Crystal  Symmetry  Method  SOC-corrected r2SCAN band gap [eV]  lab value
C14H22Cl4N4  P-1  r2SCAN + SOC  3.08  -
Bi2GaAlO6  P21/c  r2SCAN + SOC  2.50  -
SrCa2P2  P-3m1  r2SCAN + SOC  1.97  -
C13H9CdN5S5  P-1  r2SCAN + SOC  2.45  -
C14H24AuKN2O6S2  P-1  r2SCAN + SOC  3.80  -
Ba3Hf2O5S2  I4/mmm  r2SCAN + SOC  2.90  -
RbCrUO6(NO3)  P21/c  r2SCAN + SOC  2.24  -
MoSi2-type OsAl2  -  r2SCAN + SOC  0.52  -
C6H4Cl2O2S  P21/c  r2SCAN + SOC  3.37  -
Na2ZnGe2S6  Cc  r2SCAN + SOC  2.76  band gap 3.25 eV
RbTlPdBr4  Pmmm  r2SCAN + SOC  1.19  -
TlLu2F7  Cmmm  r2SCAN + SOC  5.08  -
Fr2KBr3  P-3m1  r2SCAN + SOC  4.37  -
Ba2CdTe2F2  P-4m2  r2SCAN + SOC  2.01  -
CsTlCl2  R-3m  r2SCAN + SOC  3.67  -
Ba2CaTeO6  Fm-3m  r2SCAN + SOC  4.18  -
orthorhombic KMgCl3  -  r2SCAN + SOC  5.58  -
CsRb2At3  P-3m1  r2SCAN + SOC  2.84  -
SrGaH5  Pnma  r2SCAN + SOC  3.92  -
Ba3ZnNb2O9  P-3m1  r2SCAN + SOC  3.34  -
ScTaO4  Pnc2  r2SCAN + SOC  4.12  -
C12H15NO5S  P21  r2SCAN + SOC  4.63  -
Cs3Ag2I2Br3  I4/mmm  r2SCAN + SOC  1.49  -
C14H19NO4  P-1  r2SCAN + SOC  3.73  -
Sr2CaBiN  P4/mmm  r2SCAN + SOC  0.10  -
Ba6Bi2AsN  P21/c  r2SCAN + SOC  0.90  -
ε-GaTe  -  r2SCAN + SOC  0.63  GaTe (monoclinic, C2/m): band gap 1.7 eV
TlAlThS4  P21/m  r2SCAN + SOC  2.60  -
C24H34O2S2  P-1  r2SCAN + SOC  3.06  -
C7H4N2O2Se  P21  r2SCAN + SOC  1.99  -
Si2Se3S  Cm  r2SCAN + SOC  2.28  -
Sr2CaMoO6  Fm-3m  r2SCAN + SOC  2.45  Sr2CaMoO6 (P21/c): band gap 2.7 eV (powder, diffuse reflectance)